DFT results

According to PBE, CsAsF6 in R-3 has a frequency of the lowest Γ-point optical mode (negative values denote imaginary frequencies) of 28.95 1/cm.
According to RPBE, Ca3AsSb in Pmm2 ((001) plane strained biaxially by +2%, remaining dimensions unchanged) (remark: doubtful) has a hole effective mass mh* harmonically averaged over directions of 0.784 m0.
At the PBEsol level, ordered Cd0.8Zn0.2Te in Cm shows a unit-cell edge length a of 14.97 Å, a unit cell dimension b of 4.510 Å, a cell parameter along the c axis of 11.07 Å, a ρ_calc of 5.883 g/cc, a mean distance to the closest neighbouring atom of 2.731 Å and a cell angle beta (conventional cell) of 119.4 degrees.
According to PBE, GaInPSb in Ima2 has a calculated VBM–CBM gap of 0.0 eV.
At the PBE level, Ge2N2O in Cmc2_1 (uniaxial strain ε = -1.2% along [001]) shows an electron band mass of 0.32 m0.
At the PBE0 level, Li4GeCO6 in C2 shows a calculated lowest direct bandgap of 7.162 eV.
At the PBEsol level, a sheet of GaSe shows a hole effective mass mh* harmonically averaged over directions of 2.840 m0.
According to PBEsol, Sc2Pt8GaSb in R3m (at 12 GPa) has a calculated VBM–CBM gap of 0.0 eV.
According to LDA, Ba4PbSn5O15 in P4/mmm (+6.75% shear strain between [100] and [001]) has a strain energy of 18.37 meV/atom and a τ of 6.449 GPa.
At the B3LYP level, Al3PAsSb in P3m1 shows a calculated VBM–CBM gap of 1.8 eV.
At the PBEsol level, fcc Ni shows an incompressibility of 228 GPa. When it is measured, the bulk modulus is 186 GPa (fcc).
According to PET-MAD-S 1.6 (machine-learned potential), AlNbTiC in P-6m2 has an elastic stiffness c44 of 138.7 GPa, a polycrystalline Poisson's ratio ν (Hill average) of 0.193, a vL (polycrystal) of 7.732 km s⁻¹, a polycrystalline transverse sound velocity of 4.768 km s⁻¹ and a θD from elastic constants of 648.0 K.
At the GW (G0W0 from PBE) level, ScF3 in Fm-3m shows a calculated VBM–CBM gap of 6.1 eV.
According to MACE-MPA-0 (machine-learned potential), Ge2Sb2Se2Te3 in Cm (+1.5% biaxial strain in the (001) plane) has a strain energy of 2.972 meV/atom and a mean in-plane stress σ∥ (positive = tensile) of 0.998 GPa.
At the PBE level, AgO in P4_2/mmc ((001) in-plane biaxial strain of +1.6%) shows an atomic volume of 16 A^3/atom. Measurements on unstrained AgO (C2/c) find a volume of 13.33 Å³/atom (diffraction).
According to CHGNet 0.3.0 (machine-learned potential), MoCsF3 in Pm-3m has an incompressibility of 70 GPa.
According to PET-OMAD-S (machine-learned potential), Cu3AuSb4 in P2/m has an atomic volume of 20 A^3/atom.
According to PBEsol, TiSnLaKO6 in F-43m has a ρ_calc of 5.850 g/cc, a mean distance to the closest neighbouring atom of 2.120 Å and a unit-cell edge length a of 7.938 Å.
According to PBEsol, AlNa2BC2 in P-6m2 (P = 4 GPa) has a relative volume change of -4.693 %.
According to PBEsol, cotunnite (PbCl2) has a unit-cell edge length a of 7.539 Å, a unit cell dimension b of 4.485 Å, a cell parameter along the c axis of 9.066 Å, a ρ_calc of 6.025 g/cc, a mean distance to the closest neighbouring atom of 2.849 Å and a minimum distance from Pb to its nearest neighbors of 2.831 Å. In the lab, it shows a = 7.608, b = 4.525, c = 9.03 Å (diffraction, on the paper's own axes) and a density of 5.85 g/cm³ (cotunnite).
According to rev-vdW-DF2, NiBN2 in P-3m1 (at 8 GPa) has a unit-cell edge length a of 2.547 Å, a cell parameter along the c axis of 12.30 Å, a ρ_calc of 4.689 g/cc, a mean distance to the closest neighbouring atom of 1.630 Å and an average Ni-site bond length (3 nearest neighbors) of 1.790 Å.
According to SevenNet-0 (machine-learned potential), SnZrBa2O6 in P4/mmm (remark: without LO-TO splitting) has a top zone-centre optical mode of 669 1/cm.
According to vdW-DF-C09, cubic double perovskite TaPb2ScO6 has a calculated lowest direct bandgap of 2.541 eV.
At the HSE06+D3(BJ) level, 2H-GaCuO2 ((0001) in-plane biaxial strain of +1.6%) shows a calculated VBM–CBM gap of 2.1 eV. As measured, unstrained GaCuO2 (delafossite) has an optical gap of 3.6 eV (direct absorption edge).